Calculated properties

Compound & Symmetry & Case & Method & Remark & Result & experiment \\
\hline
CuRh$_4$ & I4/m & - & HSE06 & - & K$_0$ 253 GPa & - \\
Zr8AgAuIn2 & C2/m & +3% biaxial strain in the (001) plane, other dimensions held & PBEsol & doubtful & E$_{strained}$ − E$_{unstrained}$ 24.16 meV/atom & - \\
BaPt$_2$Zn$_4$ & I4/mmm & - & mBEEF & - & mean atomic volume 17 Å3/atom & - \\
MgScSe$_2$ & P4/mmm & - & PBEsol & doubtful & bulk resistivity at room temperature 30 micro-ohm cm & - \\
CoNi3Pt2 & P3m1 & - & HSEsol & - & magnetic moment 0.8 μB per atom & - \\
InSn & P4/mmm & -1% strain applied along the [100] axis & HSE06 & - & density of states within about 0.2 eV of the Fermi energy 0.437 states/eV per atom; mean magnitude of the group velocity on the Fermi surface 12.22 10⁵ m/s & - \\
KLiMgSe$_2$ & I$\bar{4}$m2 & - & MVS & - & harmonic average of the effective mass of holes over crystal directions 0.996 m₀ & - \\
Al$_2$GaLu$_2$N$_5$ & R$\bar{3}$m & - & HSE06 & - & min. optical phonon freq. at Γ (imag. as negative) 62.19 1/cm & - \\
ordered YP$_{0.75}$Sb$_{0.25}$ & Cmmm & - & HSE06 & - & density of states within about 0.2 eV of the Fermi energy 0.067 states/eV per atom & - \\
ScAlN2 & P4/nmm & at 3 GPa & PBEsol & doubtful: the gap is so narrow that the bands may be crossed or inverted & calculated direct band gap 0.090 eV & - \\
GaHfZr & P6$_3$/mmc & - & BEEF-vdW & - & min. optical phonon freq. at Γ (imag. as negative) 65.72 1/cm & - \\
CdPt$_4$Sc$_2$Zn & Cmmm & - & PBEsol & doubtful: it relaxed to a cell whose proportions differ from the given one's by over 8% & calculated band gap 0.0 eV & - \\
BrClI$_2$MgNa$_2$ & Immm & - & PET-MAD-S 1.6+D3(BJ) (machine-learned potential) & - & mean atomic volume 30 Å3/atom & - \\
zircon-type O$_4$ScV & I4$_1$/amd & - & PET-OMat-S (machine-learned potential) & - & mean atomic volume 12 Å3/atom & volume 11.72 Å³/atom (diffraction) \\
WAs2 & P6422 & - & LDA & - & density of states within about 0.2 eV of the Fermi energy 0.476 states/eV per atom & - \\
Cd$_2$PbS$_3$ & Imm2 & +1.5% strain applied along the [001] axis & HISS & - & calculated band gap 2.7 eV & - \\
In$_2$O$_5$SeSr$_3$ & P4/mmm & - & HSE06 & - & crystal density 5.647 g/cm^3; mean NN distance 2.365 Å; cell length a 4.144 Å; lattice parameter c 11.16 Å; Sr-site bond distance averaged over the first neighbor shell 2.853 Å & - \\
Al$_3$InN$_3$P & Pm & - & r2SCAN & - & formation energy per atom -0.9 eV/atom & - \\
Er$_2$O$_2$Sb & I4/mmm & - & LDA+U & - & magnetic moment 1.1 μB per atom & - \\
Ti2Ge & I4/mmm & - & r2SCAN & - & formation energy per atom -0.5 eV/atom & - \\
SrScZn4 & Pmmm & - & PET-OMat-S (machine-learned potential) & - & mean atomic volume 21 Å3/atom & - \\
AlGaN$_3$Sc & P3m1 & -1.5% equibiaxial strain in (0001) & PET-MAD-S 1.6 (machine-learned potential) & - & E$_{strained}$ − E$_{unstrained}$ 8.351 meV/atom; avg. in-plane stress (+ = tension) -9.502 GPa & - \\
1T-SnSe2 & P-3m1 & - & r²SCAN+rVV10 & - & mean atomic volume 26 Å3/atom & volume 25.64 Å³/atom (diffraction) \\
AuHfTi & P$\bar{3}$m1 & - & r²SCAN+rVV10 & - & mean atomic volume 18 Å3/atom & - \\
AlCu$_2$GaZr$_2$ & P$\bar{6}$m2 & - & MACE-MPA-0 (machine-learned potential) & - & mean atomic volume 17 Å3/atom & - \\
AlMnSn & I4mm & - & PET-OMat-S (machine-learned potential) & - & min. optical phonon freq. at Γ (imag. as negative) 168.5 1/cm & - \\
CaCo$_2$Ge$_2$ & I4/mmm & - & MACE-MPA-0 (machine-learned potential) & - & min. optical phonon freq. at Γ (imag. as negative) 120.0 1/cm & - \\
CuInNi$_2$Sb & P3m1 & - & r2SCAN & - & phonon-limited in-plane resistivity ρ$_{ab}$ at 300 K 8.424 micro-ohm cm; phonon-limited electrical resistivity ρ$_c$ at 300 K 23.45 micro-ohm cm; electron-phonon coupling strength λ 0.222; electron MFP at 300 K 12.78 nm & - \\
AgAlSe$_4$Si & I$\bar{4}$ & - & SCAN & - & harmonic average of the effective mass of holes over crystal directions 1.135 m₀ & - \\
As$_2$CdLi$_2$Mg & P$\bar{4}$m2 & at the lattice parameters of Li$_2$MgCdP$_2$ & HSE06 & - & calculated band gap 1.8 eV & - \\
AgY$_2$Zr$_2$ & I4/mmm & - & rev-vdW-DF2 & - & calculated band gap 0.0 eV & - \\
BaCu$_2$Ga$_2$Sr & P$\bar{3}$m1 & - & LDA & - & calculated band gap 0.0 eV & - \\